{"formula": "Ni-Ir-Cu compound NiIrCu", "sg": "I4mm, No. 107", "case": "under 3 GPa pressure", "xc": "r2SCAN", "lattice constant a [Å]": 2.626, "lattice constant c [Å]": 10.53, "density [g/cm³]": 14.39, "mean distance to the nearest neighbour [Å]": 2.509, "mean distance from the Ir site to its 12 nearest neighbours [Å]": 2.597}
{"formula": "Ni-Cu-Zn compound Ni2CuZn3", "sg": "P4/mmm, No. 123", "case": "under biaxial strain of +1% in the (110) plane", "xc": "PBEsol", "lattice constant a [Å]": 2.671, "lattice constant c [Å]": 10.01, "density [g/cm³]": 8.774, "mean distance to the nearest neighbour [Å]": 2.489, "shortest distance from Cu to its first shell of neighbours [Å]": 2.566, "longest distance from Cu to its first shell of neighbours [Å]": 2.671}
{"formula": "tungsten sulfide (WS2)", "sg": "P63/mmc, No. 194", "case": "under biaxial strain of -1.5% in the (0001) plane", "xc": "PBE+D3(BJ)", "lattice constant a [Å]": 3.106, "lattice constant c [Å]": 12.19, "density [g/cm³]": 8.084, "mean distance to the nearest neighbour [Å]": 2.398, "shortest distance from W to its first shell of neighbours [Å]": 2.398, "longest distance from W to its first shell of neighbours [Å]": 2.398, "experimental value": "unstrained WS2 (C7, P63/mmc): a = 3.16, c = 12.3 Å; unstrained WS2 (hexagonal, P63/mmc): density 7.6 g/cm³ (298 K)"}
{"formula": "scandium indium aluminum nitride (Sc2InAl3N6)", "sg": "Cm, No. 8", "case": "under biaxial strain of -3% in the (001) plane", "xc": "r2SCAN", "lattice constant a [Å]": 9.800, "lattice constant b [Å]": 2.955, "lattice constant c [Å]": 9.106, "density [g/cm³]": 5.152, "mean distance to the nearest neighbour [Å]": 2.035, "shortest distance from N to its first shell of neighbours [Å]": 1.983}
{"formula": "cesium lead chloride (Cs4PbCl6)", "sg": "R-3c, No. 167", "case": "under biaxial strain of -2.4% in the (11-20) plane", "xc": "PBE", "lattice constant a [Å]": 13.30, "lattice constant c [Å]": 16.41, "density [g/cm³]": 3.684, "mean distance to the nearest neighbour [Å]": 3.134, "shortest distance from Pb to its first shell of neighbours [Å]": 2.909, "longest distance from Pb to its first shell of neighbours [Å]": 2.930, "experimental value": "unstrained Cs4PbCl6 (R-3c): a = 13.182, c = 16.641 Å"}
{"formula": "palmierite-type Sr3V2O8", "case": "uniaxial strain ε = +2.4% along [0001]", "xc": "PBEsol", "lattice constant a [Å]": 5.533, "lattice constant c [Å]": 20.53, "density [g/cm³]": 4.510, "mean distance to the nearest neighbour [Å]": 1.895, "shortest distance from V to its first shell of neighbours [Å]": 1.706, "longest distance from V to its first shell of neighbours [Å]": 1.715, "experimental value": "unstrained Sr3V2O8 (trigonal R-3m): a = 5.622, c = 20.115 Å (300 K, powder XRD)"}
{"formula": "Zr-V-Al compound ZrVAl", "sg": "Amm2, No. 38", "xc": "PBE", "lattice constant a [Å]": 8.749, "lattice constant b [Å]": 5.262, "lattice constant c [Å]": 9.043}
{"formula": "cobalt nickel boride (CoNiB2)", "sg": "Amm2, No. 38", "case": "under biaxial strain of -1.5% in the (001) plane", "xc": "PBEsol", "lattice constant a [Å]": 2.929, "lattice constant b [Å]": 2.831, "lattice constant c [Å]": 7.298, "density [g/cm³]": 7.642, "mean distance to the nearest neighbour [Å]": 1.936, "shortest distance from B to its first shell of neighbours [Å]": 1.797}
{"formula": "Mn-Ir-Al compound Mn3Ir2Al3", "sg": "P-6m2, No. 187", "xc": "PBE", "lattice constant a [Å]": 4.250, "lattice constant c [Å]": 7.803, "density [g/cm³]": 8.574, "mean distance to the nearest neighbour [Å]": 2.502}
{"formula": "CuAu-ordered InGaSb2", "sg": "P-4m2", "xc": "PBEsol", "lattice constant a [Å]": 4.463, "lattice constant c [Å]": 6.334, "density [g/cm³]": 5.633, "mean distance to the nearest neighbour [Å]": 2.706, "shortest distance from In to its first shell of neighbours [Å]": 2.801, "longest distance from In to its first shell of neighbours [Å]": 2.801}
{"formula": "ScInN2", "sg": "P4/mmm", "case": "+0.5% uniaxial strain along [110]", "xc": "r2SCAN", "lattice constant a [Å]": 3.244, "lattice constant c [Å]": 4.617, "density [g/cm³]": 6.418, "mean distance to the nearest neighbour [Å]": 2.287, "shortest distance from Sc to its first shell of neighbours [Å]": 2.287, "longest distance from Sc to its first shell of neighbours [Å]": 2.308}
{"formula": "ordered In0.5Ga0.5As0.5Sb0.5", "sg": "Pmm2, No. 25", "xc": "PBE", "lattice constant a [Å]": 4.359, "lattice constant b [Å]": 4.392, "lattice constant c [Å]": 6.233, "density [g/cm³]": 5.304, "mean distance to the nearest neighbour [Å]": 2.626}
{"formula": "Mg2Zn3CdO6", "sg": "Cm", "case": "-1.5% uniaxial strain along [010]", "xc": "PBEsol", "lattice constant a [Å]": 12.11, "lattice constant b [Å]": 3.252, "lattice constant c [Å]": 7.850, "density [g/cm³]": 5.029, "mean distance to the nearest neighbour [Å]": 1.983, "shortest distance from Cd to its first shell of neighbours [Å]": 2.156}
{"formula": "1T'-TaTe2", "sg": "C2/m, No. 12", "case": "under biaxial strain of +0.8% in the (001) plane", "xc": "PBE+D3(BJ)", "lattice constant a [Å]": 14.61, "lattice constant b [Å]": 3.634, "lattice constant c [Å]": 9.241, "density [g/cm³]": 9.450, "mean distance to the nearest neighbour [Å]": 2.743, "shortest distance from Te to its first shell of neighbours [Å]": 2.672, "experimental value": "TaTe2 (C2/m): a = 14.76, b = 3.63, c = 9.32 Å (X-ray diffraction at room temperature, on the paper's own axes); unstrained TaTe2 (monoclinic, C2/m): density 9.16 g/cm³"}
{"formula": "ordered CdSe0.25Te0.75", "sg": "R3m, No. 160", "xc": "PBEsol", "lattice constant a [Å]": 4.524, "lattice constant c [Å]": 44.25, "density [g/cm³]": 5.790, "mean distance to the nearest neighbour [Å]": 2.744}
{"formula": "A-type Gd2O3", "case": "uniaxial strain ε = -1% along [11-20]", "xc": "PBEsol", "lattice constant a [Å]": 3.716, "lattice constant c [Å]": 5.846, "density [g/cm³]": 8.685, "mean distance to the nearest neighbour [Å]": 2.293, "shortest distance from O to its first shell of neighbours [Å]": 2.226, "longest distance from O to its first shell of neighbours [Å]": 2.623, "experimental value": "unstrained Gd2O3 (Ia-3): density 7.407 g/cm³ (291 K, pycnometry)"}
{"formula": "R8 Ge", "case": "under biaxial strain of +0.8% in the (0001) plane", "xc": "PBE", "lattice constant a [Å]": 10.10, "lattice constant c [Å]": 5.941, "density [g/cm³]": 5.520, "mean distance to the nearest neighbour [Å]": 2.517, "shortest distance from Ge to its first shell of neighbours [Å]": 2.509, "longest distance from Ge to its first shell of neighbours [Å]": 2.567, "experimental value": "unstrained Ge (diamond cubic, Fd-3m): density 5.323 g/cm³ (293 K)"}
{"formula": "manganese copper boride (MnCuB8)", "sg": "C2/m, No. 12", "case": "under 6 GPa pressure", "xc": "PBEsol", "lattice constant a [Å]": 7.041, "lattice constant b [Å]": 2.959, "lattice constant c [Å]": 7.244, "density [g/cm³]": 4.532, "mean distance to the nearest neighbour [Å]": 1.758, "shortest distance from Cu to its first shell of neighbours [Å]": 2.019}
{"formula": "ordered WGe0.5Si1.5", "sg": "Cm, No. 8", "case": "under biaxial strain of -3.6% in the (001) plane", "xc": "PBE", "lattice constant a [Å]": 8.302, "lattice constant b [Å]": 3.142, "lattice constant c [Å]": 6.613, "density [g/cm³]": 10.84, "mean distance to the nearest neighbour [Å]": 2.568, "shortest distance from Ge to its first shell of neighbours [Å]": 2.574}
{"formula": "Cs3Bi2Br9", "sg": "P-3m1", "xc": "PBEsol", "lattice constant a [Å]": 7.912, "lattice constant c [Å]": 9.810, "density [g/cm³]": 4.795, "mean distance to the nearest neighbour [Å]": 3.033, "shortest distance from Cs to its first shell of neighbours [Å]": 3.900, "longest distance from Cs to its first shell of neighbours [Å]": 4.042, "experimental value": "a = 7.967, c = 9.842 Å (layered vacancy-ordered perovskite, 300 K, powder XRD), density 4.65 g/cm³"}
{"formula": "molybdenum vanadium sulfide (MoVS4)", "sg": "P-6m2, No. 187", "case": "under biaxial strain of -2.4% in the (0001) plane", "xc": "PBE+D3(BJ)", "lattice constant a [Å]": 3.069, "lattice constant c [Å]": 11.92, "density [g/cm³]": 4.697, "mean distance to the nearest neighbour [Å]": 2.352, "shortest distance from S to its first shell of neighbours [Å]": 2.322, "longest distance from S to its first shell of neighbours [Å]": 2.382}
{"formula": "Fe-Pt-Ni compound Fe2PtNi9", "sg": "Cmmm, No. 65", "case": "uniaxial strain ε = +0.8% along [100]", "xc": "PBEsol", "lattice constant a [Å]": 5.044, "lattice constant b [Å]": 15.00, "lattice constant c [Å]": 3.489, "density [g/cm³]": 10.50, "mean distance to the nearest neighbour [Å]": 2.450, "shortest distance from Pt to its first shell of neighbours [Å]": 2.522}
{"formula": "double perovskite Sr2CuTeO6", "xc": "PBEsol", "lattice constant a [Å]": 5.410, "lattice constant c [Å]": 8.553, "density [g/cm³]": 6.135, "mean distance to the nearest neighbour [Å]": 2.079, "experimental value": "a = 5.432, c = 8.467 Å (powder XRD)"}
{"formula": "platinum nickel germanide (PtNi3Ge4)", "sg": "Cmmm, No. 65", "case": "under 2 GPa pressure", "xc": "PBEsol", "lattice constant a [Å]": 5.857, "lattice constant b [Å]": 11.77, "lattice constant c [Å]": 3.062, "density [g/cm³]": 10.41, "mean distance to the nearest neighbour [Å]": 2.561, "shortest distance from Pt to its first shell of neighbours [Å]": 2.667}
{"formula": "strontium magnesium vanadium oxide (SrMgVO4)", "sg": "I4mm, No. 107", "xc": "PBE", "lattice constant a [Å]": 3.752, "lattice constant c [Å]": 12.13, "density [g/cm³]": 4.413, "mean distance to the nearest neighbour [Å]": 1.970, "shortest distance from O to its first shell of neighbours [Å]": 1.847, "longest distance from O to its first shell of neighbours [Å]": 2.009}
{"formula": "ordered Ga0.5Al1.5O3", "sg": "R3, No. 146", "case": "under biaxial strain of -1.5% in the (0001) plane", "xc": "LDA", "lattice constant a [Å]": 4.713, "lattice constant c [Å]": 13.11, "density [g/cm³]": 4.874, "mean distance to the nearest neighbour [Å]": 1.839, "shortest distance from Al to its first shell of neighbours [Å]": 1.834, "longest distance from Al to its first shell of neighbours [Å]": 1.953}
{"formula": "alpha-SnS", "sg": "Pnma, No. 62", "xc": "rVV10", "lattice constant a [Å]": 11.49, "lattice constant b [Å]": 4.064, "lattice constant c [Å]": 4.436, "density [g/cm³]": 4.833, "mean distance to the nearest neighbour [Å]": 2.685, "shortest distance from Sn to another atom [Å]": 2.685, "experimental value": "a = 11.188, b = 3.977, c = 4.318 Å (295 K, powder XRD, on the paper's own axes), density 5.22 g/cm³ (orthorhombic, 298 K)"}
{"formula": "ordered NiSi0.25Ge0.75", "sg": "Pm, No. 6", "case": "uniaxial strain ε = +1% along [001]", "xc": "PBEsol", "lattice constant a [Å]": 5.277, "lattice constant b [Å]": 3.391, "lattice constant c [Å]": 5.750, "density [g/cm³]": 7.759, "mean distance to the nearest neighbour [Å]": 2.311, "shortest distance from Si to its first shell of neighbours [Å]": 2.263}
{"formula": "In4N3As", "sg": "Amm2, No. 38", "xc": "PBE", "lattice constant a [Å]": 3.709, "lattice constant b [Å]": 7.621, "lattice constant c [Å]": 10.80, "density [g/cm³]": 6.269, "mean distance to the nearest neighbour [Å]": 2.259, "shortest distance from As to its first shell of neighbours [Å]": 2.532}
{"formula": "AlGe2TaO6", "sg": "Fm-3m, No. 225", "case": "under 5 GPa pressure", "xc": "PBEsol", "lattice constant a [Å]": 7.593, "density [g/cm³]": 6.816, "mean distance to the nearest neighbour [Å]": 2.025, "shortest distance from Al to its first shell of neighbours [Å]": 1.847, "longest distance from Al to its first shell of neighbours [Å]": 1.847, "change in volume [%]": -2.367}
{"formula": "lithium copper nitride (Li2CuN)", "sg": "P3m1, No. 156", "xc": "PBEsol", "lattice constant a [Å]": 3.625, "lattice constant c [Å]": 7.510, "density [g/cm³]": 3.553, "mean distance to the nearest neighbour [Å]": 1.991, "shortest distance from Li to its first shell of neighbours [Å]": 1.889, "longest distance from Li to its first shell of neighbours [Å]": 2.480}
{"formula": "SnSi4Ge5", "sg": "R3m", "xc": "PBE", "lattice constant a [Å]": 4.041, "lattice constant c [Å]": 49.74, "density [g/cm³]": 4.207, "mean distance to the nearest neighbour [Å]": 2.450}